Calculated properties

According to DFT-LDA, Ni2B (I4/mcm) has a near-Fermi-level density of states (DOS, window half-width ≈ 0.4 eV) of 0.623 states/eV per atom. According to DFT-LDA, a neutral As vacancy (site 3 of 3) in Ga2Al3As3Sb2 (Cm) (30-atom cell, from the pure elements) (remark: doubtful: it includes the strain energy of another functional's geometry) has an E_f of 3.1 eV. At the rigid-ion Morse (force field) level, SnSi2O6 (C2) shows a mean atomic volume of 15 Å3/atom. At the r2SCAN meta-GGA level, Ge substituting for P (site 3 of 7) in Ga4Al4P7As (P3m1) (14.3% Ge) (remark: doubtful) shows a net μ_spin per cell of 0.324 Bohr magnetons and a maximum atom-resolved spin moment of 0.068 Bohr magnetons. According to DFT-LDA, a two-dimensional (2D) nanosheet of BAs (P6_3/mmc) (1-layer-thick film) has an electron affinity (EA) of 4.4 eV. At the HSEsol level, ordered Bi2S1.5Te1.5 (Cm) shows a theoretical band gap of 0.7 eV. Experimentally, Bi2S1.5Te1.5 (alloy, R-3m) has a band gap of 0.2 eV (ARPES at 10-80 K). At the DFT (PBEsol) level, hexagonal Ni3Sn(0001) (8.4 Å slab) shows a WF of 4.9 eV. At the MACE-MPA-0+D3(BJ) (machine-learned potential) level, BaSrHfZrO6 (P4/nmm) shows a ΔEf of -3.5 eV/atom. At the DFT (PBEsol) level, GaAlNAs(11-20) (R3m) (3.5 Å slab) shows an electron affinity (EA) of 3.3 eV. According to vdW-DF2, a sheet of GeBi2Te4 (R3m) (1 layer) (remark: doubtful: it includes the strain energy of another functional's geometry) has a ΔEf of -0.1 eV/atom. According to RPBE, a two-dimensional (2D) nanosheet of ordered AlSe0.5S0.5 has an ionisation energy of 5.9 eV. At the rVV10 level, tin-site vanadium (site 2 of 2) in SnC (P6_3mc) (+0.8% equibiaxial strain parallel to (0001), V doping level 25%) shows a net μ_spin per cell of 1 Bohr magnetons and a maximum atom-resolved spin moment of 0.789 Bohr magnetons. According to PBE+D3(BJ), a neutral missing strontium atom (V(Sr)) in SrI2 (Fm-3m) (24 atoms per supercell) has a theoretical maximum gap around the Fermi energy of 3.033 eV and a theoretical occupied-unoccupied gap of 0.000 eV. At the PBE+D3(BJ) level, a sheet of BiSb3Se4Te2 (Pm) (2 layers) shows an avg. NN distance rNN of 2.848 Å, a vertical distance between the top and bottom atoms of 16.84 Å and a mean interlayer d-spacing of 9.628 Å. At the DFT (PBE) level, a neutral missing chlorine atom (V(Cl)) (site 2 of 4) in Rb4FeSbCl12 (P4/mmm) (relative to the pure elements, supercell of 36 atoms) shows an E_f of 1.2 eV. At the DFT-LDA level, a (001) thin film of NiCu6 (roughly 8 Å in thickness, corresponding to a {311} face of the cubic parent) shows a WF of 4.7 eV. According to DFT-LDA, NaCl-type YBi(110) (11.0 Å slab) has a theoretical band gap of 0.0 eV. Experimentally, bulk YBi (Fm-3m) has a band gap of 0 eV (metallic, no gap). According to HSE06@PBE, GaBNP(11-20) (R3m) (6.4 Å slab) has a theoretical lowest direct band-gap energy E_dir of 2.120 eV. At the HSE06@PBE level, Zr3N4 (I-43d) shows a theoretical band gap of 2.7 eV. As measured, Zr3N4 (cubic (c-Zr3N4), I-43d) has a band gap of 1.6 eV. At the DFT (PBE) level, Mn2AlB2 MAB phase shows a near-Fermi-level density of states (DOS, window half-width ≈ 0.4 eV) of 0.571 states/eV per atom, an electron spin polarization in an energy window around EF of 21.92 % and a maximum atom-resolved spin moment of 0.387 Bohr magnetons. In the lab, it shows an ordered moment of 0.71 μB (for Mn, at 1.6 K, by neutron diffraction). According to TASK, Ba2ZrPbO6 (Fm-3m) (remark: doubtful) has a hole eff. mass (directional harmonic avg.) of 1.327 m_e. According to LAK, a neutral missing fluorine atom (V(F)) in ReO3-type AlF3 (32 atoms per supercell) has a net μ_spin per cell of 1 Bohr magnetons and a maximum atom-resolved spin moment of 0.079 Bohr magnetons. At the DFT (PBEsol) level, a neutral missing germanium atom (V(Ge)) in Ge3N4 (I-43d) (28 atoms per supercell) shows an average outward displacement of the defect's nearest neighbors of -0.005 Å and a maximum host-atom displacement Δr_max of 0.102 Å. At the WC level, InGa2Al3As6(010) (Cm) (6.1 Å slab) (remark: doubtful: it includes the strain energy of another functional's geometry) shows a surface energy γ of 0.8 J/m². At the WC level, rucklidgeite (PbBi2Te4) shows a theoretical band gap of 0.4 eV. Measurements on it find a band gap of 0.23 eV (an indirect gap, at 17 K, by angle-resolved photoemission, on a single crystal). According to LDA+U, MgZnF4 (Cmmm) has a CBM effective mass of 0.50 m_e. According to r2SCAN+rVV10, zircon-type ScPO4(110) (I4_1/amd) (9.3 Å slab) has an electron affinity (EA) of 3.4 eV. According to PBE+D3(BJ), a two-dimensional (2D) nanosheet of CdSnS3 (R3m) (1-layer-thick film) has a ΔEf of -0.4 eV/atom. At the rev-vdW-DF2 level, TaNb2CN2(001) (Immm) (18.9 Å slab) shows a WF of 3.8 eV. According to DFT (PBE), ScVC2(10-10) (R-3m) (4.4 Å slab) has a near-Fermi-level density of states (DOS, window half-width ≈ 0.2 eV) of 0.744 states/eV per atom. According to r2SCAN meta-GGA, carbon-site boron (B(C)) in monoclinic Na2CO3 (x_B = 12.5%) has a net μ_spin per cell of 1 Bohr magnetons and a maximum atom-resolved spin moment of 0.245 Bohr magnetons. According to DFT (PBE), the (010) surface of Pd5PtGe3 (Amm2) (11.5 Å film) has a near-Fermi-level density of states (DOS, window half-width ≈ 0.2 eV) of 0.290 states/eV per atom.